Computed values

TiWO5 (I4mm), at 8 GPa
functional: r2SCAN meta-GGA
volume: 16.5 Å³/atom

Sn2Si3 (R-3m)
functional: GFN1-xTB (tight binding)
volume: 26.1 Å³/atom

Sn3SeTe2 (P-3m1), biaxially strained by -1.5% in the (0001) plane
functional: DFT (PBEsol)
volume: 29.0 Å³/atom

hexagonal close-packed osmium, +1% uniaxial strain parallel to [11-20]
functional: DFT (PBEsol)
volume: 14.0 Å³/atom
measured: unstrained Os (P63/mmc): volume = 13.99 Å³/atom (diffraction)

ZrHfSe4 (I-4m2)
functional: DFT (PBE)
volume: 27.2 Å³/atom

zirconium tetrachloride (P2/c), biaxially strained by +0.75% in the (010) plane
functional: PBE+D3(BJ)
volume: 27.8 Å³/atom
measured: unstrained ZrCl4 (P2/c): volume = 27.82 Å³/atom (diffraction)

B2 cobalt aluminide (Pm-3m)
functional: EAM (force field)
volume: 13.1 Å³/atom

HgCu2SiSe4 (I-4), 4 GPa
functional: PBE+D3
volume: 21.9 Å³/atom

K4NaCl5 (I4/m), at 2 GPa
functional: DFT (PBE)
volume: 27.7 Å³/atom

InBiLa2O6 (P-6m2)
functional: RPBE
volume: 17.8 Å³/atom

lead hafnate (P4mm)
functional: DFT (PBE)
volume: 14.6 Å³/atom
measured: PbHfO3 (Pbam): volume = 14.10 Å³/atom (100 K, diffraction)

Ni4PtCoFe2 (Pmmm)
functional: SCAN
volume: 11.3 Å³/atom